Simulation summary

Within r2SCAN meta-GGA, orthorhombic Al2Y2Ca in Pmmn, No. 59 is found to have a volume of 29.3 Å³ per atom.

hexagonal CuNaSe in P63/mmc, No. 194 was studied in r2SCAN+rVV10, where its volume equals 19.4 Å³ per atom. Experimentally, CuNaSe (P4/nmm) has a volume of 19.11 Å³/atom (diffraction).

Within r2SCAN+rVV10, monoclinic KH3TeO4 in P21, No. 4 is found to have a volume of 13.4 Å³ per atom.

Within r2SCAN meta-GGA, PbBr2 in P42/mnm is found to have a volume of 38.6 Å³ per atom. In the lab, PbBr2 (Pnma) shows a volume of 30.32 Å³/atom (diffraction).

NaAgSe in Pnma was studied in r2SCAN meta-GGA, where its volume equals 21.3 Å³ per atom.

orthorhombic In3AsSe3 in Amm2, No. 38 was studied in r2SCANh, where its volume equals 29.8 Å³ per atom.

tetragonal B2CN in P-4m2, No. 115 was studied in r2SCAN meta-GGA, where its volume equals 6.3 Å³ per atom.

tetragonal TcW4SiB2 in I4/mcm, No. 140 was studied in r2SCAN meta-GGA, where its volume equals 12.4 Å³ per atom.

monoclinic ZrCdTl2S4 in C2/c, No. 15 was studied in r2SCAN meta-GGA, where its volume equals 24.2 Å³ per atom.

tetragonal Cu4Ru4Ti7 in I4/mmm, No. 139 was studied in r2SCAN meta-GGA, where its volume equals 14.1 Å³ per atom.

Within r2SCAN meta-GGA, ramsdellite-type titanium dioxide is found to have a volume of 11.3 Å³ per atom. Experiment gives it a volume of 11.43 Å³/atom (diffraction).

Within r2SCAN meta-GGA, Li5Sn in P6/mmm is found to have a volume of 18.2 Å³ per atom.

rhombohedral SnNaP in R3m, No. 160 was studied in r2SCAN meta-GGA, where its volume equals 26.0 Å³ per atom.

monoclinic La3Ge2Br2Cl in C2/m, No. 12 (non-spin-polarized) was studied in r2SCAN+rVV10, where its volume equals 29.2 Å³ per atom.

Within r2SCAN meta-GGA, rhombohedral Be2B2C in R-3m, No. 166 is found to have a volume of 6.6 Å³ per atom.

Within r2SCAN meta-GGA, rhombohedral Sc2B3 in R-3m, No. 166 is found to have a volume of 11.5 Å³ per atom.

Within r2SCAN meta-GGA, tetragonal sodium gallate in I-42d, No. 122 is found to have a volume of 12.8 Å³ per atom. Experimentally, NaGaO2 (Pna21) has a volume of 13.12 Å³/atom (diffraction).

Within r2SCAN meta-GGA, orthorhombic CuLuB4 in Cmmm, No. 65 is found to have a volume of 9.6 Å³ per atom.

hexagonal ZnNa6S4 in P63mc, No. 186 was studied in r2SCAN+rVV10, where its volume equals 21.1 Å³ per atom.

Within r2SCAN+rVV10, trigonal KCsTeO3 in P-3m1, No. 164 is found to have a volume of 21.9 Å³ per atom.

orthorhombic CuLuS2 in Pnma, No. 62 was studied in r2SCAN+D4, where its volume equals 19.5 Å³ per atom. Experiment gives it a volume of 20.06 Å³/atom (diffraction).

Within rev-vdW-DF2, triclinic Cs4Br3F2 in P-1, No. 2 is found to have a volume of 34.1 Å³ per atom.

rhombohedral Bi2PbPo2Te2 in R-3m, No. 166 was studied in optB86b-vdW, where its volume equals 35.4 Å³ per atom.

Within r2SCAN meta-GGA, Ca2CuH6 in I4/mmm is found to have a volume of 9.4 Å³ per atom.